r²SCAN, of the electrons alone, at long wavelengths predicts that trigonal Lu2LiO2N [P-3m1, no. 164] has a refraction index of 2.226 and a Δn of 0.310.
r²SCAN, of the electrons alone, at long wavelengths gives monoclinic Ti2ZrS6 [C2/m, no. 12] a refraction index of 3.358 and a Δn of 1.432.
r²SCAN, of the electrons alone, at long wavelengths predicts that trigonal potassium pentafluorodistannate(II) (KSn2F5) [P3, no. 143] has a refraction index of 1.719 and a Δn of 0.108.
r²SCAN, of the electrons alone, at long wavelengths predicts that trigonal Zn2CaAs2 [P-3m1, no. 164] has a refraction index of 3.291 and a Δn of 0.120.
r²SCAN, of the electrons alone, at long wavelengths predicts that orthorhombic dilithium hydrogen phosphate (Li2HPO4) [Pnma, no. 62] has a refraction index of 1.525 and a Δn of 0.051.
r²SCAN, of the electrons alone, at long wavelengths predicts that orthorhombic Ta2NaRbO6 [Pmm2, no. 25] has a refraction index of 2.180 and a Δn of 0.042.
r²SCAN, of the electrons alone, at long wavelengths predicts that monoclinic BiO(HCO2) [P2_1/m, no. 11] has a refraction index of 2.014 and a Δn of 0.246.
r²SCAN, of the electrons alone, at long wavelengths gives monoclinic PbAgO2 [C2/m, no. 12] a refraction index of 2.597 and a Δn of 0.543.
r²SCAN, of the electrons alone, at long wavelengths predicts that Ba2PN3 [Cmcm] has a refraction index of 2.334 and a Δn of 0.069.
r²SCAN, of the electrons alone, at long wavelengths gives Rb3GaF6 [Fm-3m] a refraction index of 1.428 and a Δn of 0.000.
PBEsol, of the electrons alone predicts that monoclinic AcYCs2S4 [P2/m, no. 10] has a refraction index of 2.223 and a Δn of 0.170.
r²SCAN, of the electrons alone, at long wavelengths gives rhombohedral silver cyanide (AgCN) [R3m, no. 160] a refraction index of 1.829 and a Δn of 0.384. When AgCN (R3m) is measured, the refractive index is 1.685 (at 589 nm, in the basal plane).